First-principles data

* hexagonal GaInO₃: vdW-DF-cx volume per atom 11.6 A^3/atom [measured: volume 11.42 Å³/atom (diffraction)]
* NaBaPtSb (F-43m): r²SCAN magnetic moment 0.00 μB per atom